Computed values

The (010) surface of Lu2Pt [Pnma] (6.9 Å film) was studied in DFT-HSE06 (remark: doubtful: it includes the strain energy of another functional's geometry), where its surface energy γ equals 1.28 J m⁻².
Na2PtI6 [R-3] was studied in rev-vdW-DF2, where its lowest Γ-point phonon frequency excluding acoustic modes (imaginary reported as negative) equals 34.81 1/cm.
Ag3Sn [P6_3/mmc] was studied in DFT-PBEsol, where its volume equals 18.2 Å³ per atom. Experimentally, Ag3Sn (Pmmn) has a volume of 18.49 Å³/atom (diffraction).
Within r2SCAN+SOC, the (10-10) surface of BaPd2Au [R-3m] (8.0 Å film) is found to have a work function Φ of 3.64 eV.
A neutral nickel antisite on the cerium site in CeNiZn [P-62m] (27-atom cell, from the pure elements) was studied in DFT-PBEsol, where its defect formation enthalpy ΔH_f equals 2.17 eV.
Within BLYP, Sr2Zn4InAl3 [C222] is found to have a mean density of states in a window of roughly ±0.4 eV centred on E_F of 0.387 states/eV per atom.
Within rVV10, a sheet of InBiS [C2/m] (2 layers) is found to have a cleaving energy of 0.43 J m⁻².
Within DFT-r2SCAN, a neutral W-on-Te antisite in a sheet of WSTe (48-atom cell) (remark: doubtful) is found to have an ionization energy of 5.17 eV.
Within DFT-HSE06, BaMg2AsBi [Cm] is found to have a calculated band gap of 1.10 eV.
An atomically thin sheet of AlSe was studied in revTPSS, where its EA equals 3.19 eV.
Indium substituting for gallium in Y2Co4GaGe3 [P-4m2] (1 in 4) was studied in DFT-PBEsol, where its substitution energy E_sub equals 1.11 eV.
Tin substituting for gallium in Hf4FeGa [P4/mcc] (1 in 4) was studied in r2SCAN+rVV10, where its mean density of states in a window of roughly ±0.4 eV centred on E_F equals 0.933 states/eV per atom.